{"compound": "TlAlPAs", "space_group": "Cc", "method": "DFT-LDA", "average volume per atom [Å³/atom]": 24.2}
{"compound": "SnGe₄SSe₄", "space_group": "R3m", "system": "-2% axial strain in the [0001] direction", "method": "DFT-LDA", "remark": "doubtful: it relaxed to a cell whose proportions differ from the given one's by over 8%", "average volume per atom [Å³/atom]": 21.6}
{"compound": "Na₂ZnSiTe₄", "space_group": "I4̄", "method": "PET-OMat-S (machine-learned potential)", "average volume per atom [Å³/atom]": 34.1}
{"compound": "RuPt", "space_group": "P6̄m2", "method": "LAK", "average volume per atom [Å³/atom]": 15.1}
{"compound": "AgCuAl₄", "space_group": "P4/mcc", "method": "HSE06 hybrid DFT", "average volume per atom [Å³/atom]": 16.2}
{"compound": "BaSrTe₂", "space_group": "P4/mmm", "system": "external pressure of 1 GPa", "method": "DFT (PBEsol)", "average volume per atom [Å³/atom]": 38.1}
{"compound": "VMoN2", "space_group": "Amm2", "method": "DFT (PBEsol)", "average volume per atom [Å³/atom]": 9.1}
{"compound": "SrZrPd2", "space_group": "P4/mmm", "method": "PET-OMat-S (machine-learned potential)", "average volume per atom [Å³/atom]": 22.6}
{"compound": "PbCdSn₂Se₄", "space_group": "P2/m", "system": "+0.75% axial strain in the [100] direction", "method": "HISS", "average volume per atom [Å³/atom]": 26.6}
{"compound": "Sc₂AlN₃", "space_group": "Immm", "method": "DFT-LDA", "average volume per atom [Å³/atom]": 10.0}
{"compound": "Eu2FeH6", "space_group": "Fm-3m", "system": "-0.5% biaxial strain in the (001) plane", "method": "HSE06 hybrid DFT", "average volume per atom [Å³/atom]": 10.8}
{"compound": "Rh₂Sn₃Pb", "space_group": "Fmm2", "method": "HSE06 hybrid DFT", "average volume per atom [Å³/atom]": 20.0}
{"compound": "AgCu₄In", "space_group": "F4̄3m", "method": "DFT (PBEsol)", "average volume per atom [Å³/atom]": 13.8}
{"compound": "NbW3", "space_group": "Immm", "system": "at 8 GPa", "method": "r2SCAN+SOC", "average volume per atom [Å³/atom]": 15.9}
{"compound": "SnSiS₂Te₂", "space_group": "P2₁", "method": "HSE06+D3(BJ)", "average volume per atom [Å³/atom]": 29.4}
{"compound": "HfNiGe2", "space_group": "P4/nmm", "method": "PET-OMat-S (machine-learned potential)", "average volume per atom [Å³/atom]": 16.0}
{"compound": "MnP-type PdSi", "space_group": "Pnma", "system": "-1.2% biaxial strain in the (100) plane", "method": "r2SCAN meta-GGA", "average volume per atom [Å³/atom]": 14.6, "measured": "unstrained PdSi (Pnma): volume 14.65 Å³/atom (diffraction)"}
{"compound": "ScHfZnGa", "space_group": "P4mm", "method": "PET-OMat-S (machine-learned potential)", "average volume per atom [Å³/atom]": 18.5}
{"compound": "SrPd₂SiP", "space_group": "I4mm", "method": "rev-vdW-DF2", "average volume per atom [Å³/atom]": 18.2}
{"compound": "InGa2N2As", "space_group": "P3m1", "system": "+1.2% biaxial strain in the (10-10) plane", "method": "SevenNet-l3i5 (machine-learned potential)", "average volume per atom [Å³/atom]": 16.9}
{"compound": "CaAuAl4Ge2", "space_group": "R-3m", "method": "r2SCAN+rVV10+SOC", "average volume per atom [Å³/atom]": 20.0}
{"compound": "W₃Se₄Te₂", "space_group": "P3̄m1", "method": "r2SCAN+rVV10", "average volume per atom [Å³/atom]": 22.4}
{"compound": "Nb₅VAl₂", "space_group": "I4/mmm", "method": "HSE06 hybrid DFT", "average volume per atom [Å³/atom]": 16.7}
{"compound": "B2NP", "space_group": "P3m1", "method": "DFT (PBEsol)", "average volume per atom [Å³/atom]": 8.7}
{"compound": "GaBAs₂", "space_group": "P3m1", "method": "PET-OMAD-S+D3(BJ) (machine-learned potential)", "average volume per atom [Å³/atom]": 17.4}
{"compound": "Mn₂CoAl", "space_group": "F4̄3m", "system": "-1% axial strain in the [001] direction", "method": "MACE-MPA-0 (machine-learned potential)", "average volume per atom [Å³/atom]": 11.7}
{"compound": "CNH6F", "space_group": "R3m", "method": "r2SCAN+D3(BJ)", "average volume per atom [Å³/atom]": 8.2}
{"compound": "AgSbF₆ (silver hexafluoroantimonate)", "space_group": "R3̄", "system": "external pressure of 6 GPa", "method": "HSE06 hybrid DFT", "average volume per atom [Å³/atom]": 13.6, "measured": "AgSbF6 (Ia-3) at ambient pressure: volume 14.70 Å³/atom (diffraction)"}
{"compound": "HfRhNiCu", "space_group": "Pmmm", "system": "+0.8% (001) biaxial strain", "method": "GAM", "average volume per atom [Å³/atom]": 14.5}
{"compound": "NbTaGe", "space_group": "Fmmm", "method": "MACE-MPA-0 (machine-learned potential)", "average volume per atom [Å³/atom]": 17.4}
{"compound": "Zn₂Hg₂SeS₂Te", "space_group": "Pm", "method": "Stillinger-Weber (force field)", "average volume per atom [Å³/atom]": 25.1}
{"compound": "Co₂Pt₂IrAl", "space_group": "P4mm", "method": "DFT (PBEsol)", "average volume per atom [Å³/atom]": 13.0}